First-principles data

* Ba8Sr7MgTi16O48 (space group I4/mmm): r²SCANh magnetic moment per atom 0.00 Bohr magnetons per atom
* Ga3ScY2O9 (space group #185): HSE06 magnetic moment per atom 0.00 Bohr magnetons per atom
* Sc2Se3O9 (space group #176): r²SCAN+rVV10 magnetic moment per atom 0.00 Bohr magnetons per atom
* VSn3Zr12O32 (space group #121): r2SCAN (remark: the magnetic order is undecided) magnetic moment per atom 0.02 Bohr magnetons per atom
* Cs2GeTe4 (space group #62): r²SCAN+rVV10 magnetic moment per atom 0.00 Bohr magnetons per atom
* Hf16LuBa15O48 (space group #8): r²SCAN0 magnetic moment per atom 0.00 Bohr magnetons per atom
* La5PTe4 (space group I4/mmm): r2SCAN magnetic moment per atom 0.00 Bohr magnetons per atom
* ZnRb2O2 (space group #72): r²SCAN+rVV10 magnetic moment per atom 0.00 Bohr magnetons per atom
* Zn2Cu8Si (space group #12): r2SCAN magnetic moment per atom 0.00 Bohr magnetons per atom
* GaIr2Ca2 (space group #71): r²SCAN+rVV10 magnetic moment per atom 0.00 Bohr magnetons per atom
* CdRh2Si (space group #123): r2SCAN magnetic moment per atom 0.00 Bohr magnetons per atom
* SnK2Se3 (space group #2): HSE06 magnetic moment per atom 0.00 Bohr magnetons per atom
* Ba8Zn7SnAs8F8 (space group I-4m2): r²SCANh magnetic moment per atom 0.00 Bohr magnetons per atom
* WCoBa2O6 (space group #225): r2SCAN magnetic moment per atom 0.00 Bohr magnetons per atom [experimental value: saturation moment per atom 0.21 μB (in a saturating field, 1.6 K, pulsed-field magnetization)]
* C15 CaPt2 (space group Fd-3m): r2SCAN magnetic moment per atom 0.00 Bohr magnetons per atom
* uzonite (As4S5): r²SCAN+D4 magnetic moment per atom 0.00 Bohr magnetons per atom
* SnZnN2 (space group #156): HSE06+D3 magnetic moment per atom 0.00 Bohr magnetons per atom
* PdSr2O3 (space group #71): r²SCAN+rVV10 magnetic moment per atom 0.00 Bohr magnetons per atom
* Mg3B2O6 (space group #58): r2SCAN magnetic moment per atom 0.00 Bohr magnetons per atom
* CuCo2Y2 (space group #71): r2SCAN magnetic moment per atom 0.00 Bohr magnetons per atom
* cubic NiO: r²SCAN+U magnetic moment per atom 0.00 Bohr magnetons per atom
* K2Zn5As4 (space group Cmcm): r2SCAN magnetic moment per atom 0.00 Bohr magnetons per atom
* Nb3SbTe3 (space group P63/m): r²SCAN+rVV10 magnetic moment per atom 0.00 Bohr magnetons per atom
* CdBeSe2 (space group I-42d): r²SCAN+rVV10 magnetic moment per atom 0.00 Bohr magnetons per atom
* GaFeTeO6 (space group #163): HSE06 magnetic moment per atom 0.00 Bohr magnetons per atom
* Nb2Hf2C3 (space group #12): r2SCAN magnetic moment per atom 0.00 Bohr magnetons per atom
* AlTi2Ge3 (space group #38): r2SCAN magnetic moment per atom 0.00 Bohr magnetons per atom
* Pd6B (space group #15): PBEsol magnetic moment per atom 0.00 Bohr magnetons per atom
* Ga15RhGe4Sb8Te4 (space group #8): r²SCAN+rVV10 magnetic moment per atom 0.00 Bohr magnetons per atom
* Sr4FeO6 (space group C2/c): r2SCAN magnetic moment per atom 0.00 Bohr magnetons per atom
* Bi2AlTi4 (space group #140): r2SCAN magnetic moment per atom 0.55 Bohr magnetons per atom
* La2SbI2 (space group #166): rev-vdW-DF2 magnetic moment per atom 0.00 Bohr magnetons per atom